Computed values

SnGeTe2 [C2/m] by PBEsol (remark: doubtful: the gap is so narrow that the bands may be crossed or inverted) → calculated band gap 0.03 eV
monoclinic SnGe4STe4 (010) [Cm], 8.4 Å thick by HSE06@PBE → calculated band gap 1.24 eV
NaBS2 [P21/c], (010) surface, 8.2 Å film by HSE06 → calculated band gap 3.26 eV
rhombohedral PbSnSTe (11-20) [R3m], 4.3 Å thick by HSE06 → calculated band gap 1.72 eV
monoclinic ordered SnS1.75Se0.25 [Cm], freestanding sheet, 1-layer-thick film by HSE06@PBE → calculated band gap 1.90 eV
rhombohedral ordered Cs0.5Na0.5F (11-20) [R-3m], 3.8 Å thick by HSEsol → calculated band gap 6.31 eV
monoclinic In5GaAs6 (010) [Cm], 13.0 Å thick by r2SCAN → calculated band gap 0.78 eV
trigonal AlVC2 [P3m1] by rev-vdW-DF2 → calculated band gap 0.00 eV
zinc-blende AlAs (110), 4.1 Å thick by PBEsol+D3 → calculated band gap 1.85 eV [measured: bulk AlAs (cubic, F-43m): band gap = 2.16 eV (indirect)]
rhombohedral ordered GaSe0.5S0.5 [R3m], freestanding sheet, 3-layer slab by HSE06@PBE → calculated band gap 2.13 eV
trigonal CaBe2CS (11-20) [P3m1], 5.1 Å thick by WC → calculated band gap 1.18 eV
NaCrSe2 [R-3m], (11-20) surface, 7.3 Å film by HSEsol → calculated band gap 0.95 eV
Sn2CSi9 [P3] by HSE06@PBE → calculated band gap 0.61 eV
rock-salt TiN (110), 4.5 Å thick by PW91 → calculated band gap 0.00 eV [measured: bulk TiN (rock-salt (B1), Fm-3m): band gap = 0 eV (a metal, no gap)]
rhombohedral BiSbSeTe2 [R3m], freestanding sheet, 1-layer-thick film by PBE+D3(BJ) → calculated band gap 0.75 eV
orthorhombic PtPdGeSi (010) [Pmc21], 6.1 Å thick by PW91 → calculated band gap 0.00 eV
LiGaO2 [P41212], (001) surface, 8.0 Å film by PBEsol → calculated band gap 2.65 eV [measured: bulk LiGaO2 (Pna21): band gap = 5.6 eV (powder, optical band gap)]
orthorhombic RhCo3Ni [Imm2] by PBE → calculated band gap 0.00 eV
rhombohedral PtAu (10-10) [R-3m], 4.1 Å thick by PBEsol → calculated band gap 0.00 eV [measured: bulk Au0.5Pt0.5 (alloy): band gap = 0 eV (metallic, no gap)]
B2 RbI (110), 18.5 Å thick by PBE → calculated band gap 3.30 eV [measured: bulk RbI (rocksalt, Fm-3m): band gap = 6.1 eV]
MoIr [P-6m2], (11-20) surface, 8.2 Å film by LDA → calculated band gap 0.00 eV [measured: bulk MoIr (Pmma): band gap = 0 eV (a metal, no gap)]
rhombohedral ordered MgS0.5Se0.5 (11-20) [R3m], 10.1 Å thick by r2SCAN → calculated band gap 3.62 eV
cubic CaCl2 (311) [Fm-3m], 10.0 Å thick by PBEsol → calculated band gap 5.14 eV [measured: bulk CaCl2 (Pnnm): band gap = 10.5 eV (single crystal, XPS and quantum yield)]
rhombohedral NaLiTa2O6 [R3] by PW91 → calculated band gap 3.36 eV